First-principles data

- PdAu2AgCu2Sn2 (Pm): DFT (PBE) calculated density 11.50 g/cm^3, ⟨d<sub>NN</sub>⟩ 2.763 Å, lattice constant a 5.308 Å, length of lattice vector b 4.588 Å, c 5.777 Å, angle between the a and c axes of the conventional cell 93.45 deg
- BiSb<sub>3</sub>Te<sub>4</sub>Se<sub>2</sub>, point defect V<sub>Sb</sub><sup>×</sup> (next to 3 Se and 3 Te) in a sheet, 20-atom cell, from the pure elements: DFT (PBEsol) (remark: doubtful: it includes the strain energy of another functional's geometry) defect formation enthalpy ΔH<sub>f</sub> 2.47 eV
- orthorhombic KLaHf<sub>2</sub>O<sub>6</sub> (Imm2), (100)-oriented surface, 8.8 Å film: DFT (r2SCAN) (remark: doubtful: the cells may differ in a second way, such as a distortion that only some of them made, so their differences needn't come from the stated change) ionisation energy 6.39 eV
- Ti3CN2 (C2/m), (100) surface, 4.5 Å film: DFT (PBEsol) specific surface energy 3.69 J m-2
- hexagonal Si<sub>3</sub>As<sub>3</sub>N (P6<sub>3</sub>/m), (0001)-oriented surface, 9.6 Å film: DFT (r2SCAN) ⟨d<sub>NN</sub>⟩ 2.041 Å, height difference between the highest and lowest nuclei in the film 8.127 Å, smallest interatomic separation 1.743 Å
- tetragonal In<sub>2</sub>AlAs<sub>3</sub> (I-4m2), point defect V<sub>As</sub><sup>×</sup> (next to 2 Al and 2 In), 30-atom cell: DFT (PBE) avg. 1NN radial relaxation around the defect (+ outward, − inward) -0.057 Å, largest displacement of a host atom 0.583 Å
- zinc-blende iron mononitride, (110)-oriented surface, 5.9 Å film: DFT (PBEsol) (remark: doubtful) specific surface energy 1.62 J m-2
- CdI<sub>2</sub> (cadmium(II) iodide), point defect Tl<sub>Cd</sub> in a sheet, 1 in 12: hybrid DFT (HSE06) ionisation energy 6.37 eV
- rhombohedral Co<sub>3</sub>IrSi<sub>4</sub> (R3), point defect Ga<sub>Si</sub> (next to 6 Co, 1 Ir and 6 Si), 1 in 16: optB88-vdW+U net spin magnetisation per cell 15 Bohr magnetons, maximum atom-resolved spin moment 1.373 Bohr magnetons
- LiCa2Ag3 (P-3m1): DFT-LDA D(E) averaged from about 0.4 eV below to about 0.4 eV above E<sub>F</sub> 0.481 states/eV per atom, Γ-point frequency of the computational cell's topmost phonon branch 273.0 cm⁻¹
- trigonal Si<sub>2</sub>CGe (P3m1): PBE+D3(BJ) (remark: doubtful) D(E) averaged from about 0.4 eV below to about 0.4 eV above E<sub>F</sub> 0.155 states/eV per atom
- orthorhombic ordered NiGe<sub>0.5</sub>Si<sub>0.5</sub> (Pmc2<sub>1</sub>), (010)-oriented surface, 11.3 Å film: DFT (r2SCAN) (remark: doubtful: it includes the strain energy of another functional's geometry) specific surface energy 2.16 J m-2
- trigonal CoNiCu<sub>2</sub>Al<sub>6</sub> (P3m1), point defect V<sub>Al</sub><sup>×</sup> (next to 3 Cu and 3 Ni), 30-atom cell, from the pure elements: PET-MAD-S 1.6 (machine-learned potential) defect formation enthalpy ΔH<sub>f</sub> 2.43 eV
- rhombohedral AlGaO<sub>3</sub> (R3c), (11-20)-oriented surface, 9.8 Å film: PBEsol+D3(BJ) ionisation energy 7.08 eV
- orthorhombic CsPbBr3 (Pnma), (010) surface, 9.1 Å film: hybrid DFT (HSE06) electron affinity χ 2.44 eV
- trigonal ZrTi<sub>2</sub>N<sub>3</sub> (P-3m1), point defect H<sub>i</sub><sup>×</sup>, 24-atom cell, from the pure elements: PET-OMat-S (machine-learned potential) defect formation enthalpy ΔH<sub>f</sub> 1.72 eV
- tetragonal Hf<sub>2</sub>N<sub>2</sub>O (I4/mmm), (101)-oriented surface, 11.2 Å film: HSE06@PBE electron affinity χ 2.19 eV
- MgCd2Zn2Te5 (R3m): DFT (r2SCAN) theoretical VBM–CBM gap 1.30 eV
- tetragonal SrAu<sub>2</sub>O<sub>4</sub> (I4<sub>1</sub>/a), point defect Au<sub>i</sub><sup>×</sup>, 28-atom cell: DFT (PBE) (remark: doubtful: the moment doesn't fit the electron count, so bands are partly filled on this k-mesh) net spin magnetisation per cell 0.850 Bohr magnetons, maximum atom-resolved spin moment 0.126 Bohr magnetons
- monoclinic SnGe<sub>2</sub>N<sub>4</sub> (P2<sub>1</sub>/m): DFT (r2SCAN) electron effective mass m* 0.20 m_0
- trigonal ordered Cd<sub>0.5</sub>Zn<sub>0.5</sub>S (P3m1): DFT (r2SCAN) lattice constant a 3.966 Å, c 6.581 Å
- double perovskite BYNO: DFT (r2SCAN) V/N 15.1 Å3/atom [experiment: volume = 14.99 Å³/atom (diffraction)]
- trigonal InGaAsSb (P3m1), (11-20)-oriented surface, 8.7 Å film: PW91 electron affinity χ 3.83 eV
- 6H-ZnS (P63mc), neutral Zn vacancy (site 3 of 3), 36-atom cell: DFT-LDA net spin magnetisation per cell 0.001 Bohr magnetons, maximum atom-resolved spin moment 0.000 Bohr magnetons